Calculated properties

compound, symmetry, system, method, remark, result, measured
gas-phase dissociation SiHMe⁻ → SiMe + H⁻, -, -, ωB97M-V//ωB97X-D3(BJ), not checked against measurements, dissociation energy D_0 3.10 eV, -
diamond-cubic Ge, Fd-3m, interstitial Mo, r2SCAN with HSE06 band edges, "an unsure finite-size correction; a lower state may be missing; spin-orbit coupling matters here, and is left out; less sure for a partly filled d or f shell; this method missed its lab check", transition level ε(+/0) measured from the VBM 0.37 eV; transition level ε(+/0) measured down from the CBM 0.39 eV, -
adlayer of Cp on Si-terminated hexagonal MoSi2(10-11), -, 1.78 nm² of surface per periodic cell, rev-vdW-DF2, not checked against measurements; lies above a mixture of thinner and denser layers in rev-vdW-DF2, "average formation energy per adsorbate with respect to CH4 and H2 gases, 1.1 adsorbates/nm² 5.49 eV", -
"clean Si(001)-2×1, with its top layer of Ge", -, "reaction Al (second layer) + Ge (top layer) → Al (top layer) + Ge (second layer) (direct exchange between the top two layers; the two bonded atoms swap places directly, with no adatom or vacancy to help), 2.36 nm² cell", HSE06-D3(BJ)//r2SCAN+rVV10, not checked against measurements; its electronic state is in doubt, "activation energy from an intermediate 1.27 eV; reverse barrier height Eb,rev 1.53 eV", -
HfSiO4, I41/amd, "P on Si's site, charge 0, spin 1/2, about C2 symmetry, nucleus: O with 1 P at 1.68 Å and 2 Hf at 2.12 to 2.17 Å, 1.68 Å from the atom with the most spin, mean of 2 alike", hybrid DFT (HSE06), this charge is never the stable one, "isotropic ¹⁷O HFCC -149 MHz; axial component of the ¹⁷O hyperfine tensor, (A∥ − A_iso)/2 -27.5 MHz; ¹⁷O quadrupolar coupling constant CQ -4.19 MHz; quadrupole asymmetry parameter 0.59; ∫(ρ↑ − ρ↓) dV over the atom's Voronoi cell 0.172 electrons; s-orbital spin population in the atom's PAW sphere 0.017 electrons", -
[GeF(OH)3(H2O)](aq) + HF ⇌ [GeF2(OH)2(H2O)2](aq), -, -, r2SCAN-D4/SMD//B3LYP-D4 with 12 explicit outer waters, "not checked against measurements, and ωB97M-V/SMD's mean absolute error on binding constants is 1.8 log units", log K at 25 °C 0.6, -
fluorinated monoclinic ZrO2(-111) surface (18.0 F/nm²), -, -, PBEsol ΔSCF on r2SCAN+rVV10 geometries, "its lab check passed, but had no case like this; the surface is metastable, as it has a lower form", "O 1s core-electron binding energy (CEBE) in the slab interior at ~5 Å depth, referred to vacuum and anchored to one measured line 537.52 eV", -
the aqueous cleavage of the Si-O bond of Si(NH2)3-OSiH3 (a cluster model of silicon oxynitride) by HF, -, "3 further explicit waters, etchant at 1 mol/L, associative path", ωB97M-V/SMD//B3LYP-D4, "this method missed its lab check; the change with temperature is unreliable; probably overstates the barrier, as another protonated group would leave first", "effective activation Gibbs energy at 80 °C (maximum rise above the lowest preceding minimum, reactants and off-path minima included) 75.1 kJ mol⁻¹; common logarithm of the transition-state theory (TST) rate per bond per second in 1 molar etchant at 80 °C 1.8", -
BH2N(C(CH3)(NCH3))(CH3)* → Me-amd* + BH2* on the Ir(111) surface, -, "Me-amd: N,N'-dimethylacetamidinate", rev-vdW-DF2, "this method missed its lab check; a bond is so stretched that an adsorbate may be little more than its pieces; only an estimate, as no saddle converged; further bonds break past the saddle", "intrinsic activation energy of the surface step, from the adsorbed reactant 0.78 eV", -
beta-Si3N4, "P63/m, #176", "Pt interstitial, spin state with total moment 1 μB for defect charge -1 and 0 μB for defect charge -2", DD-r2SCAN + one-dimensional multiphonon theory with HSE06 coupling, "one charge is never the lowest (negative U); such values missed their lab check badly, and real capture can be far faster", electron capture cross section by direct multiphonon emission at room temperature for the defect in charge state -1 7.8e-22 cm², -
the gas-phase dissociation GeCl2(SMe2) → GeCl2 + Me2S, -, -, r2SCAN-D4//ωB97X-D3(BJ), not checked against measurements, ΔE_diss(0 K) 0.89 eV, -
"AlMe3 adsorbed on fluorinated anatase TiO2(101), with 5.2 terminal F and 5.2 bridging F per nm²", -, associative (non-dissociative) adsorption at 0.86 nm⁻², r2SCAN+rVV10, "the gap nearly closes, so it's sensitive to the cell and method; at best metastable, as a reacted form is lower in r2SCAN+rVV10", shortest Al_ads–F_surf bond distance 1.76 angstrom; largest-magnitude change in Al-C bond length on adsorption (signed) 0.335 angstrom; largest-magnitude change in C-H bond length on adsorption (signed) -0.011 angstrom, -
tetragonal polymorph of HfO2 (P42/nmc) with cerium replacing 6.25% of the host cations, -, "Hf30Ce2O64 SQS supercell, one configuration, matched to the polar phase's (111) plane at +2% biaxial strain, own lowest-energy orientation", r2SCAN+rVV10, "the tetragonal cell is distorted, and is tetragonal only on average", average QTAIM atomic charge of Ce 2.42 e; average QTAIM atomic charge of Hf 2.73 e; average QTAIM atomic charge of O -1.36 e, -
HfCp(NMe2)3 adsorbed on bare Rh(111), -, associative (non-dissociative) adsorption at 1.01 nm⁻², vdW-DF2, -, shortest N_ads–Rh_surf bond distance 2.25 angstrom, -
2H-WSe2, -, W-site Zr, hybrid DFT (HSE06), less sure for a partly filled d or f shell, transition level ε(-/2-) measured from the VBM 0.74 eV; transition level ε(-/2-) measured down from the CBM 0.77 eV, -
In-Ga-O in the amorphous phase (In:Ga at. ratio 1:1), -, "O atom (bonded to 2 In and 1 Ga; 3.32 Å from the defect) at an O vacancy (charge +2; the missing O was bonded to 4 In; nearest metals In at 2.1 Å, In at 2.2 Å, In at 2.5 Å, In at 2.7 Å and Ga at 3.7 Å)", DFT (r2SCAN), "not checked against measurements; a learned potential made the glass; without the cell's charged background, about 0.2 eV higher per unit of positive charge; with the core hole its sign may differ", "initial-state contribution to the O 1s binding energy shift from the average over O atoms in the defect-free film -0.25 eV; ΔEB(O 1s, initial state) with respect to the same site in the defect-free cell -0.08 eV", -
SiH3⁻ + SiF3 fragmentation channel in DEA to gaseous Si(SiH3)F3, -, -, r2SCAN-D4//ωB97X-D3(BJ), not checked against measurements, thermochemical threshold Eth(0 K) 2.01 eV, -
AuAl, "P21/m, #11", "Al-site vacancy, monoclinic cell with β = 92°, site of point symmetry m and multiplicity 2, lowest such form identified", RPBE + dilute-defect thermodynamics, the same calculation in r2SCAN missed its lab check on diffusion in compounds, "Arrhenius formation energy at 300 °C at exact stoichiometry 0.67 eV; apparent defect formation energy at 300 °C, 0.2 at.% excess Al 1.02 eV; apparent defect formation energy at 300 °C, 0.2 at.% excess Au 0.11 eV", -
gas-phase reaction tmeda → CH3N(CH3)CHCH2 + HN(CH3)2, -, tmeda: tetramethylethylenediamine, r2SCAN+rVV10//PBE0-D3(BJ), not checked against measurements, enthalpy of reaction at 298 K 50.0 kJ mol⁻¹, -
amorphous In-Ga-Zn-O (In:Ga:Zn = 4:2:3), -, "O vacancy holding one H (charge 0; as H on metal; the missing O was bonded to 2 In and 1 Zn; nearest metals In at 1.8 Å, Zn at 2.0 Å, In at 2.2 Å, In at 3.5 Å and Ga at 3.5 Å)", hybrid DFT (HSE06), not checked against measurements; a learned potential made the glass; it may ionize in a larger cell, "relative energy referenced to the average of the two adjacent charge states (if positive, not stable at any Fermi level) 1.14 eV", -
the gas-phase reaction Ni(CO)4 → Ni(CO)3 + CO, -, -, r2SCAN-D4//PBE0-D3(BJ), the same calculation in ωB97M-V missed its lab check, enthalpy of reaction at 298 K 137.7 kJ mol⁻¹, -
gaseous CrS2, -, name: chromium disulfide, CCSD(T)//ωB97X-D3(BJ), not checked against measurements, vertical ionization energy 8.65 eV; adiabatic IE with rearrangement upon ionization 6.91 eV; EA (adiabatic) 3.44 eV; vertical detachment energy of the anion 3.93 eV, -
"N,N'-diisopropylformamidine adsorbed on hydroxylated α-Al2O3(0001), with 15.3 bridging OH per nm²", -, associative (non-dissociative) adsorption at 0.73 nm⁻², ωB97M-V//r2SCAN+rVV10, not checked against measurements, adsorption energy E_ads (negative = exothermic) -1.06 eV, -
(103)-oriented Pt2Si surface, "I4/mmm, #139", "outer planes as cut: Si/Pt/Pt/Si at depths of 0.0/0.4/1.3/1.8 Å, axes: 4.0 × 4.0 × 6.0 Å", rev-vdW-DF2, not checked against measurements, E_vac − EF 5.01 eV, Pt2Si (I4/mmm): work function = 5.17 eV (photoemission in ultrahigh vacuum)
an As dangling bond (backed by two Ga) near the interface of Al2O3 on As-terminated GaAs(001), -, "0.7 Å into the GaAs from interface 1, the upper As-terminated (001) face of GaAs against Al2O3", hybrid DFT (HSE06), one site in one model, "total spin magnetisation in charge state +1 0.00 Bohr magnetons; shortest bond length of the As atom, to As, charge state +1 2.514 angstrom; partial charge of the arsenic atom from intrinsic atomic orbitals, charge state +1 -0.11 e", -
CaPdSn, "Pnma, #62", "after r2SCAN structural relaxation, unit cell with b < a < c", r2SCAN + spin-orbit coupling, -, Sharvin conductance per unit area through the (111) plane 0.382 ×10¹⁵ S/m², -
gas-phase reaction Ta(nPr)F4 → TaHF4 + propene, -, -, ωB97M(2)//PBE0-D3(BJ), not checked against measurements, enthalpy of reaction at 298 K 133.9 kJ mol⁻¹, -
In-Ga-O in the amorphous phase (In:Ga at. ratio 3:1), -, "O atom (bonded to 3 In and 1 Ga; 3.91 Å from the defect) at an O vacancy (charge +2; the missing O was bonded to 4 In and 1 Ga; nearest metals Ga at 2.2 Å, In at 2.2 Å, In at 2.4 Å, In at 2.5 Å and In at 2.6 Å)", DFT (r2SCAN), "such values missed their lab check; a learned potential made the glass; includes a lasting rearrangement of the glass; the sign means little, as η is near 1", C_Q (e²qQ/h) of ¹⁷O 3.27 MHz; η (EFG) 0.93, -
elementary step Al(N(CH3)2)(C2H5)2* ⟶ Al(C2H5)2* + N(CH3)2* on Al/Sc-terminated Al3Sc(111), -, -, optB88-vdW//rev-vdW-DF2, this method puts whole depositions too far uphill, ΔE of reaction with adsorbates at infinite separation 0.26 eV, -
LaScO3 perovskite, -, "epitaxial (111) film, +2% in-plane biaxial strain, P21/c symmetry", HSE06 on r2SCAN+rVV10 geometries, not checked against measurements, calculated band-gap energy 5.86 eV, -
Ti7P4, C2/m, -, rev-vdW-DF2, -, volume 14.8 Å³ per atom, -
step in which adsorbed CHCHCCHO and adsorbed O react to give adsorbed CHCHCCO and adsorbed OH on Ru(10-15), -, -, harmonic transition-state theory on rev-vdW-DF2, this method missed its lab check on barriers, "log10 of the forward rate constant in s⁻¹ at 200 °C, per site at unit coverages -4.7; log10 of the forward rate constant in s⁻¹ at 300 °C, per site at unit coverages -1.5; log10 of the forward rate constant in s⁻¹ at 400 °C, per site at unit coverages 0.7; log10 of the site-normalized backward rate constant in s⁻¹ at unit coverages, 300 °C 0.3", -